CsCl-type UAs | DFT-PBE | atomic volume: 22 Å^3/atom [measured: UAs (Fm-3m): volume 23.96 Å³/atom (diffraction)]
CsTlO₂ in P4₁2₁2 | r2SCAN+rVV10 | atomic volume: 21 Å^3/atom
monoclinic AlNbO₄ | DFT-HSE06 | atomic volume: 12 Å^3/atom
BaCuTe₂ in P4/nmm | DFT-PBE | atomic volume: 30 Å^3/atom
RbPr₂CuSe₄ in Cmcm | DFT-PBE | atomic volume: 29 Å^3/atom
CrFeRhGe in F4̄3m | DFT-r2SCAN | atomic volume: 13 Å^3/atom
Co₃Be₄P in R3̄m | DFT-r2SCAN | atomic volume: 9 Å^3/atom
Cr₂VO₆ in Cmcm | r2SCAN+U | atomic volume: 11 Å^3/atom
BeAl₂O₄ in P3̄m1 | DFT-r2SCAN | atomic volume: 8 Å^3/atom [measured: BeAl2O4 (Pnma): volume 8.16 Å³/atom (diffraction)]
WMo2Rh6Zn in Amm2 | DFT-r2SCAN | atomic volume: 14 Å^3/atom
YWC2 in Pnma | DFT-PBE | atomic volume: 13 Å^3/atom
Y₂CoCrO₆ in P2₁/c | DFT-r2SCAN | atomic volume: 11 Å^3/atom
KDy₂NiO₅ in P2₁/c | r2SCAN+U | atomic volume: 13 Å^3/atom
Sr2FeTaO6 in I4/m | r2SCAN+U | atomic volume: 13 Å^3/atom [measured: Sr2FeTaO6 (P21/c): volume 12.57 Å³/atom (diffraction)]
ReSiO₄ in Cmcm | DFT-r2SCAN | atomic volume: 11 Å^3/atom
LuReMn in Imma | DFT-r2SCAN | atomic volume: 17 Å^3/atom
Ca₂As in Pnma | DFT-PBE | atomic volume: 27 Å^3/atom
cubic perovskite EuHfO₃ | r2SCAN+rVV10 | atomic volume: 14 Å^3/atom
TlLuTeSe in P2₁/m | r2SCAN+rVV10 | atomic volume: 30 Å^3/atom
ScAlCO in R3̄m | r2SCAN+D4 | atomic volume: 12 Å^3/atom [measured: volume 11.55 Å³/atom (293 K, diffraction)]
Na₂MnCl₅ in C2/m | r2SCAN+U | atomic volume: 26 Å^3/atom
Li₂AgIn in F4̄3m | DFT-r2SCAN | atomic volume: 18 Å^3/atom [measured: volume 17.74 Å³/atom (diffraction)]
Fe₄Co₂NiIr in P4mm | DFT-r2SCAN | atomic volume: 12 Å^3/atom
Fe2VO5 in P-1 | DFT-r2SCAN | atomic volume: 11 Å^3/atom
LiTl₂LuF₆ in P6₃mc | DFT-HSE06 | atomic volume: 17 Å^3/atom
LiMgPdSn-type MnCoNiGa | DFT-r2SCAN | atomic volume: 12 Å^3/atom
Tl₂BaCl₄ in I4/mmm | DFT-PBEsol | atomic volume: 29 Å^3/atom
CsAg₃HgTe₃ in Cmme | r2SCAN+rVV10 | atomic volume: 30 Å^3/atom
Cs₂AgCl₄ in I4/mmm | HSEsol | atomic volume: 32 Å^3/atom
S₁₈Cl₂ in C2 | r2SCAN+D4 | atomic volume: 27 Å^3/atom
MnBe₂B₂ in Immm, no spin | DFT-r2SCAN | atomic volume: 8 Å^3/atom
Pt₅Si₂ in I4/m | DFT-r2SCAN | atomic volume: 16 Å^3/atom